First-principles data

When Co2 Pd1 (space group C2/m, #12) is calculated with MACE-MPA-0 (machine-learned potential), the ΔHf is 0.08 eV atom⁻¹. We ran GGA-PBEsol on La2VMoN4 (space group P-6m2) (on the lattice of La2TiMoN4) and found that its average DOS within approximately ±0.2 eV of the Fermi level is 0.417 states/eV per atom. When Cd3 Mg1 Se4 (space group P3m1, #156) is calculated with mBJ, the theoretical minimum direct band gap is 2.147 eV. When Ni3 Pt1 Si4 (space group Pm, #6) (+2.4% biaxial strain parallel to (010), zero out-of-plane strain) is calculated with GGA-PBE, the average DOS within approximately ±0.2 eV of the Fermi level is 0.314 states/eV per atom and the ⟨σ∥⟩ (tension positive) is 7.858 GPa. When C6 Hf1 Si5 (space group Pm, #6) is calculated with MACE-MPA-0 (machine-learned potential), the bulk elastic modulus is 183 GPa. We ran SCAN on Ca1 O6 Pb1 Ti1 Zr1 (space group Pm, #6) (+3% biaxial strain parallel to (010)) and found that its theoretical minimum direct band gap is 3.415 eV. We ran GGA-PBE on Ge1 O8 Si1 Sn2 (space group C2/m, #12) (remark: doubtful: it includes the strain energy of another functional's geometry) and found that its ΔHf is -1.78 eV atom⁻¹. When MgGeO2 (space group P4mm) is calculated with optB88-vdW, the me* is 0.61 m_e. When rutile (titanium dioxide) (-2.4% strain along the [001] axis, no transverse cell relaxation) is calculated with PBE+D3(BJ)-ATM, the hole effective mass mh* harmonically averaged over directions is 4.395 m_e, the strain energy is 9.543 meV/atom and the axial stress under uniaxial loading (tensile positive) is -12.46 GPa. Measurements on unstrained TiO2 (anatase, I41/amd) find a hole mass of 0.8 m_e. When Ga1 N1 Zn3 (space group Pm-3m, #221) is calculated with GGA-PBEsol, the atomic volume is 14.0 Å³ per atom. When MoSeTe (space group P21/m) (+1.6% biaxial strain in the (001) plane) is calculated with PBE+D3(BJ), the atomic volume is 22.5 Å³ per atom. When Mg7 Pb1 Se6 Te2 (space group Amm2, #38) is calculated with PBE0@PBE, the theoretical energy gap is 3.10 eV. When Cl1 Ni3 P1 Sn2 (space group R3m, #160) (uniaxial [11-20] strain of +1%) is calculated with GGA-PBE, the average DOS within approximately ±0.2 eV of the Fermi level is 0.490 states/eV per atom, the strain energy is 0.335 meV/atom and the axial stress under uniaxial loading (tensile positive) is 0.699 GPa. When Cd2 S1 Se3 Sn2 (space group R3m, #160) (+2% biaxial strain parallel to (10-10)) is calculated with PET-MAD-S 1.6 (machine-learned potential), the atomic volume is 24.9 Å³ per atom. We ran SCAN on In2GaAl2P5 (space group Cm) (on the lattice of In2GaAl2As5) and found that its theoretical energy gap is 1.36 eV. We ran revPBE on Fe1 Ni3 (space group C2/m, #12) and found that its magnetization M is 1.18 μB/atom. As measured, Fe1 Ni3 (Cu3Au type, Pm-3m) has a saturation moment per atom of 1.2 μB (0 K, ordered state). We ran PBE+D3(BJ) on Mo1 S1 Se1 (space group P-6m2, #187) (-1.6% biaxial strain parallel to (0001)) (remark: without LO-TO splitting) and found that its highest phonon wavenumber at q = 0 (without LO–TO splitting) is 463 cm⁻¹. Experimentally, Mo1 S1 Se1 (Janus 2H-type monolayer, P3m1) has a highest zone-centre phonon of 441 cm⁻¹ (monolayer, 298 K, Raman). We ran GGA-PBEsol on a two-dimensional crystal of Mo3 S8 W1 (uniaxial strain of +1.5% parallel to the shortest primitive vector) and found that its valence band maximum below the vacuum level is 5.94 eV. When Cd2SeTe (space group P-4m2) is calculated with Stillinger-Weber (force field) (remark: without LO-TO splitting), the highest phonon wavenumber at q = 0 (without LO–TO splitting) is 242 cm⁻¹. We ran GGA-PBEsol on Sn4GeSi3 (space group R3m) (-0.5% biaxial strain in the (0001) plane) and found that its cell length a is 4.203 Å, its cell parameter along the c axis is 42.37 Å, its crystal density is 4.855 g/cm^3, its ⟨dNN⟩ is 2.552 Å, its shortest center-to-vertex distance in the Ge coordination polyhedron is 2.516 Å and its maximum distance from Ge to its first-shell neighbors is 2.647 Å. When B20 NiSi (space group P213) is calculated with rSCAN, the average DOS within approximately ±0.2 eV of the Fermi level is 0.320 states/eV per atom. When As1 In4 P2 Sb1 (space group Pmm2, #25) (uniaxial [010] strain of +2.25%) is calculated with PET-OMAD-S (machine-learned potential), the atomic volume is 28.5 Å³ per atom. When Al5 N6 Sc1 (space group R32, #155) is calculated with GGA-PBE, the cell length a is 5.863 Å, the cell parameter along the c axis is 12.76 Å, the crystal density is 3.462 g/cm^3 and the ⟨dNN⟩ is 1.932 Å. When Al3As2Sb (space group Cm) is calculated with SevenNet-l3i5 (machine-learned potential), the Debye temperature ΘD from the average sound velocity is 298.2 K.